We ran r2SCAN+rVV10 on SrBi2Te4 in R-3m and found that its static permittivity is 36.
When scandium metaphosphate (ScP3O9) in Cc is calculated with r²SCAN, the static permittivity is 6.
We ran r2SCAN+rVV10 on Na4SnSe4 in P-42_1c and found that its static permittivity is 8.
We ran r2SCAN+U, with HSE06's ε∞ on MgVO3 in P-1 and found that its static permittivity is 17.
We ran r2SCAN0 on NaCaP in F-43m and found that its static permittivity is 9.
We ran r2SCAN+rVV10 on strontium magnesium fluoride (SrMgF4) in Cmc2_1 and found that its static permittivity is 10.
When antiperovskite Ca3BiN in Pm-3m is calculated with r2SCANh, the static permittivity is 23.
We ran r2SCANh on kesterite Ag2ZnSiSe4 and found that its static permittivity is 9.
When Zn4O(AsO4)2 in P2_1/c is calculated with r2SCANh, the static permittivity is 11.
We ran r2SCANh on scheelite-type BaMoO4 in I41/a and found that its static permittivity is 9. As measured, BaMoO4 (I41/a) has a static permittivity of 9.3 (ceramic, microwave frequency).
When La2NiO4 in Cmce is calculated with r2SCAN+U, with HSE06's ε∞, the static permittivity is 30.
When SrDy2O4 in Pnma is calculated with r²SCAN, the static permittivity is 19.
When rhombohedral LaAlO3 in R-3c is calculated with r²SCAN, the static permittivity is 27. Experiment gives it a static permittivity of 24 (perovskite, 300 K, length-dependent impedance measurement).
We ran r2SCANh on CaTa2O6 in Pnma and found that its static permittivity is 39. In experiments on CaTa2O6 (phase not stated), the static permittivity is 21.2 (microwave dielectric ceramic).
We ran r²SCAN on K2SrP4O12 in I-4 and found that its static permittivity is 6.
When ordered CuGaTe1.5S0.5 in C2 is calculated with r²SCAN, the static permittivity is 13.
When RbCO in I4/mmm is calculated with r²SCAN, the static permittivity is 6.
When Rb2NaMnF6 in I4/mmm is calculated with r2SCAN+U, with HSE06's ε∞, the static permittivity is 6.
We ran HSE06 on chalcopyrite CuBS2 and found that its static permittivity is 8.
When ordered Mg0.25Zn0.75Te in I-42m is calculated with HSEsol, the static permittivity is 9.
When zircon-type LuVO4 in I41/amd is calculated with HSE06, the static permittivity is 12.
When tin tungstate (SnWO4) in P2_13 is calculated with r²SCAN, the static permittivity is 15.
When BaMnTeO6 in P312 is calculated with r2SCAN, with HSE06's ε∞, the static permittivity is 11.
We ran r2SCANh on BaSc2(SeO3)4 in P-1 and found that its static permittivity is 12.